First-principles data

When AgNb2 [I4/mmm] is calculated with LDA (remark: doubtful), the average Fermi velocity is 5.004 10⁵ m/s.
We ran PET-OMAD-S (machine-learned potential) on Ni4AuPdRh2Ge4 [I4mm] (-0.8% biaxial strain in the (001) plane) and found that its mean atomic volume is 13.1 Å^3/atom.
When ScTaIr2 [Pm] is calculated with r²SCAN+SOC, the DOS within ~0.2 eV of E_F is 0.507 states/eV per atom and the average Fermi velocity is 4.554 10⁵ m/s.
When Ga2In5Sb7 [I-4m2] is calculated with PET-OMAD-S (machine-learned potential), the K_0 is 43 GPa.
We ran sX-LDA on ZnAgCuSiSe4 [I-4] and found that its theoretical band gap E_g is 1.56 eV.
When AlScN2 [P4/mmm] (at 4 GPa) is calculated with LDA, the theoretical minimum direct band gap is 0.574 eV.
We ran LDA on RhPdCaGe2 [I-4m2] and found that its mean atomic volume is 17.3 Å^3/atom.
We ran PBEsol+U+D3(BJ)-ATM on Sr2TiSnO6 [I4/m] and found that its theoretical band gap E_g is 3.27 eV.
When GaSc3O [Pm-3m] is calculated with LDA, the enthalpy of formation is -1.78 eV/atom.
When RhMn [Pm-3m] (+1.6% biaxial strain in the (110) plane) is calculated with r²SCAN+rVV10, the mean atomic volume is 14.0 Å^3/atom. In experiments on unstrained RhMn (Pm-3m), the volume is 14.10 Å³/atom (diffraction).
We ran HSE06 on WMo3Ru4 [P-6m2] (remark: without LO-TO splitting) and found that its highest optical phonon frequency at Γ is 233 cm-1.
When SrIrZn2 [R3m] (-1.5% biaxial strain in the (0001) plane) is calculated with r2SCAN, the mean atomic volume is 21.6 Å^3/atom.
When PdFe [Fddd] is calculated with LDA, the DOS within ~0.4 eV of E_F is 1.104 states/eV per atom, the spin polarization near E_F is -69.41 % and the largest local spin magnetic moment μ_spin is 2.835 μB. As measured, PdFe (CuAu type, P4/mmm) has an ordered moment of 2.9 μB (for Fe, ordered state).
When IrSnNb6 [Pm-3] is calculated with PBEsol, the mean atomic volume is 17.3 Å^3/atom.
When NbNi2Si2 [I4/mmm] is calculated with r²SCAN+rVV10, the enthalpy of formation is -0.61 eV/atom.
When Zn4Mg3Te7 [R3m] is calculated with PET-OMat-S (machine-learned potential), the softest optical mode frequency at q = 0 (negative if unstable) is 19.86 cm-1, the average lattice thermal conductivity at 300 K is 7.387 W/(m·K), the lattice contribution to the thermal conductivity normal to the c axis at 300 K is 7.323 W/(m·K), the c-axis κ_lat at 300 K is 7.516 W/(m·K) and the average lattice thermal conductivity of the isotopically pure crystal at 300 K is 7.591 W/(m·K).